First-principles data

cubic cobalt (Co) [Fm-3m]; DFT (LDA); bulk modulus B: 283 GPa; vs measured: bulk modulus = 182 GPa (300 K)
dhcp aluminum, relaxed from P63/mmc; LAK; density of states N(E) averaged over approximately E_F ± 0.2 eV: 0.352 states/eV per atom; mean Fermi speed: 14.00 10⁵ m/s; ΔE vs. FCC: 17.87 meV atom⁻¹
orthorhombic Co9Cu [Amm2]; DFT (PBE); ΔE_f: 0.04 eV per atom
cubic ZrNb2 [Fd-3m]; DFT (PBEsol); Voigt-Reuss-Hill Poisson ratio ν_VRH: 0.406; polycrystalline longitudinal sound velocity: 4.912 km/s; v_t (polycrystal): 1.953 km/s; Debye characteristic temperature from elastic data: 244.7 K
rhombohedral MgZnHf2O6 [R3]; DFT (r2SCAN) (remark: doubtful: it includes the strain energy of another functional's geometry); ΔE_f: -3.11 eV per atom
Sr3SnSe [P3m1]; MACE-MPA-0 (machine-learned potential); ΔE_f: -0.87 eV per atom
tetragonal HgBe2SeTe2 [I-4m2]; PET-OMAD-S (machine-learned potential); bulk modulus B: 57 GPa
HgSiN2 [P3m1], -1.2% biaxial strain in the (11-20) plane; DFT (PBE); E_strained − E_unstrained: 3.071 meV atom⁻¹; average in-plane stress (tensile positive): -3.288 GPa
monoclinic BaPbTi2O6 [Cm], at the lattice parameters of BaPbZr2O6; DFT (r2SCAN); nearest-neighbor distance averaged over all atoms: 1.983 Å; average Ti-site bond length (6 nearest neighbors): 2.121 Å
ZrSnSe4, sheet; DFT (PBEsol); vacuum work function: 5.84 eV
tetragonal WAg3 [I4/mmm]; EAM (force field) (remark: doubtful: it relaxed to a cell whose proportions differ from the given one's by over 8%); frequency of the lowest Γ-point optical mode (negative values denote imaginary frequencies): 111.3 cm^-1
AuBiH4 [Cmmm], at 1.5 GPa; r²SCAN+D4; density of states N(E) averaged over approximately E_F ± 0.2 eV: 0.241 states/eV per atom
tetragonal ordered KCl0.5I0.5 [P4/mmm]; DFT (r2SCAN) (remark: without LO-TO splitting); top zone-centre optical mode: 154 cm^-1
tetragonal ordered Ge0.5Si2.5N4 [I-4]; DFT (r2SCAN) (remark: without LO-TO splitting); top zone-centre optical mode: 956 cm^-1
Ti2Pt2GeSi [R3m], +2% biaxial strain in the (11-20) plane; PET-MAD-S 1.6+D3(BJ) (machine-learned potential); E_strained − E_unstrained: 11.12 meV atom⁻¹; average in-plane stress (tensile positive): 5.165 GPa
orthorhombic ordered Ta1.5Nb0.5O5 [Pmm2]; DFT (PBE); calculated band gap E_g: 1.80 eV
tetragonal Ru2PtCuAl2 [P4mm]; SevenNet-0 (machine-learned potential) (remark: not the ground state); frequency of the lowest Γ-point optical mode (negative values denote imaginary frequencies): 76.18 cm^-1
Pb2SSe, sheet, +2% uniaxial strain in its plane, at right angles to a shortest lattice vector; DFT (LDA) (remark: doubtful: it includes the strain energy of another functional's geometry); E_strained − E_unstrained: 8.530 meV atom⁻¹
orthorhombic W2GeSiO8 [Cmmm]; MACE-MPA-0 (machine-learned potential) (remark: without LO-TO splitting); top zone-centre optical mode: 799 cm^-1
corundum-type rhodium(III) oxide, (0001) biaxial strain, ε = +0.8%; HSE06@PBE; calculated band gap E_g: 1.89 eV; vs measured: unstrained Rh2O3 (corundum, R-3c): optical gap = 1.22 eV (298 K, indirect, reflectance)
CuPt-ordered GaAs0.5Sb0.5, (0001) biaxial strain, ε = -0.75%; PET-OMat-S (machine-learned potential); E_strained − E_unstrained: 1.113 meV atom⁻¹; average in-plane stress (tensile positive): -0.894 GPa
SiGe [P21/m], +2% biaxial strain in the (001) plane, other dimensions held; GFN1-xTB (tight binding) (remark: without LO-TO splitting); top zone-centre optical mode: 389 cm^-1; vs measured: Si0.5Ge0.5 (diamond-type random alloy, Fd-3m): highest zone-centre phonon = 490 cm⁻¹ (film, 300 K, Raman scattering)
tetragonal VNb2GeSi5 [I4mm], at a pressure of 6 GPa; DFT (PBE); density of states N(E) averaged over approximately E_F ± 0.2 eV: 0.339 states/eV per atom
monoclinic Zn6GaAl3O12 [Cm]; DFT (PBE); calculated min. direct gap: 1.475 eV
MnPd [Pm-3m]; DFT (LDA); lattice parameter along the a axis: 3.002 Å; volumetric mass density: 9.901 g/cc; nearest-neighbor distance averaged over all atoms: 2.600 Å; vs measured: a = 3.16 Å (β, CsCl type, approximate)
trigonal YGaAl2N4 [P3m1]; DFT (r2SCAN); frequency of the lowest Γ-point optical mode (negative values denote imaginary frequencies): 61.42 cm^-1
tetragonal Fe4Ni [I4/mmm]; DFT (PBEsol); density of states N(E) averaged over approximately E_F ± 0.2 eV: 0.815 states/eV per atom; spin polarization near the Fermi level: -20.07 %; largest on-site spin moment: 2.490 μ_B
monoclinic hexaiododisilane (SiI3) [C2/m], at the lattice parameters of SiBr3; r²SCAN+D3(BJ); calculated band gap E_g: 2.58 eV
monoclinic Ti3NiSi4 [Pm]; revPBE (remark: doubtful: it includes the strain energy of another functional's geometry); ΔE_f: -0.50 eV per atom
hexagonal SrIn2As2 [P63/mmc], -1.2% axial strain in the [11-20] direction; DFT (PBEsol); frequency of the lowest Γ-point optical mode (negative values denote imaginary frequencies): 31.10 cm^-1
MgS [P63mc]; DFT (LDA); hole effective mass m_h* harmonically averaged over directions: 0.719 m_0
tetragonal Ba2SnPbO6 [P4/mmm]; DFT (PBEsol); volumetric mass density: 7.739 g/cc; nearest-neighbor distance averaged over all atoms: 2.255 Å; lattice parameter along the a axis: 5.957 Å; unit-cell edge length c: 4.212 Å; average Sn-site bond length (6 nearest neighbors): 2.071 Å